Q: What does HSE06 give for the Zr-Co-Ag-Au compound Zr₆Co₄AgAu (I4/mmm) (+1% uniaxial strain along [001], other dimensions held)?
A: The calculated band gap is 0.00 eV.

Q: What does HISS give for Y4Po3Te (Pm-3m)?
A: The calculated band gap is 0.00 eV.

Task: estimate the r2SCAN result for an ultrathin sheet of ordered ZrSe₀.₇₅Te₁.₂₅ (remark: doubtful: the gap is so narrow that the bands may be crossed or inverted).
Answer: calculated band gap 0.06 eV

Task: estimate the r2SCAN+D3(BJ) result for Cs₂GeCl₃Br (I4mm).
Answer: calculated band gap 1.74 eV

Task: estimate the M08-SO result for Ca₂CdO₃ (calcium cadmium oxide) (Immm).
Answer: calculated band gap 5.99 eV

As measured, Ba2MgMoO6 (Fm-3m) has a band gap of 2.7 eV (powder, diffuse reflectance).
Task: estimate the HSE06 result for double perovskite Ba₂MgMoO₆.
Answer: calculated band gap 3.42 eV

Q: What does r2SCAN0 give for CuZn₂AlTe₄ (copper zinc aluminum telluride) (Ama2)?
A: The calculated band gap is 2.39 eV.

As measured, LaBi (NaCl type, Fm-3m) at ambient pressure has a band gap of 0 eV (a metal, no gap).
Q: What does HSE06 give for LaBi (P4/mmm) (at 4.5 GPa)?
A: The calculated band gap is 0.00 eV.